Calculated properties

We ran r2SCAN on LaTiAg₆ in No. 194 and found that its cell volume per atom is 20.3 Å³ per atom.

When MgMoO₄ in No. 113 (spin polarization neglected) is calculated with r2SCAN+U, the cell volume per atom is 10.9 Å³ per atom. Experimentally, MgMoO4 (C2/m) has a volume of 13.23 Å³/atom (293 K, diffraction).

We ran r2SCAN on Mn₃InAl₅ in No. 129 and found that its cell volume per atom is 15.6 Å³ per atom.

We ran r2SCAN on CaSc₂Si₂ in No. 13 and found that its cell volume per atom is 22.0 Å³ per atom.